* gamma-MoC(11-20) slab [No. 187], 5.8 Å film: PBEsol E_vac − E_F 4.32 eV; vs experiment: MoC (phase not stated): work function = 3.8 eV
* KAuF4 [I4/mcm], neutral F interstitial, 24-atom cell: HSE06@PBE computed gap between the highest occupied and lowest unoccupied levels 2.293 eV, net magnetic moment of the simulation cell (spin only) 1 μB, maximum site-projected spin moment 0.370 μB
* orthorhombic CoPtAl₂(010) slab [No. 26], 20.6 Å film: r²SCAN E_vac − E_F 4.87 eV
* tetragonal TiNbRuAl₂(110) slab [No. 107], 8.7 Å film: LDA E_vac − E_F 4.14 eV
* rhombohedral SnSi₉ [No. 160]: rev-vdW-DF2 computed gap between the highest occupied and lowest unoccupied levels 0.036 eV
* CuInSe2 [R3m]: PBE electronic density of states near the Fermi level (within about 0.4 eV) 0.178 states/eV per atom
* ε-Ag₃Sn(100) slab [No. 59], 7.2 Å film: PBE E_vac − E_F 4.44 eV
* trigonal K₂Sn₂CTe(11-20) slab [No. 156], 3.8 Å film: LDA electronic density of states near the Fermi level (within about 0.2 eV) 0.602 states/eV per atom
* trigonal AgInSn(11-20) slab [No. 156], 8.5 Å film: PBEsol electronic density of states near the Fermi level (within about 0.2 eV) 0.520 states/eV per atom
* rock-salt HfN(110) slab [No. 225], 4.8 Å film: PBEsol electronic density of states near the Fermi level (within about 0.2 eV) 0.640 states/eV per atom
* monoclinic Bi₂Te₃ [No. 12]: PBE+D3(BJ) V/N 34.1 Å³ per atom; vs experiment: Bi2Te3 (R-3m): volume = 33.87 Å³/atom (diffraction)
* trigonal Mg₂ZnO₃ [No. 164], Cu-on-Zn substitution (Cu_Zn), 1 in 6: r²SCAN computed max. energy gap near E_F 1.011 eV, computed gap between the highest occupied and lowest unoccupied levels 1.011 eV
* trigonal CdTe [No. 156], neutral Cd self-interstitial (Cdᵢ), 36-atom cell: LDA (remark: doubtful) computed max. energy gap near E_F 0.204 eV; vs experiment: undoped CdTe (phase not stated): band gap = 1.44 eV (298 K, one of two polymorphs)
* orthorhombic Ti₂SiGe [No. 47], neutral Ti vacancy defect (Vac_Ti) (site 2 of 2), 32-atom cell, from the pure elements: PBE (remark: doubtful: it includes the strain energy of another functional's geometry) ΔE_f 1.56 eV
* orthorhombic In₃AsSb₂(010) slab [No. 44], 13.8 Å film: PBE+D3 VBM depth below vacuum 4.53 eV
* monoclinic In₃Ga₂As₂Sb₃ [No. 8], Se-on-As substitution (Se_As) (next to 3 Ga and 1 In), 1 in 6: PBE+D3(BJ) (remark: doubtful: it includes the strain energy of another functional's geometry) substitutional energy -0.26 eV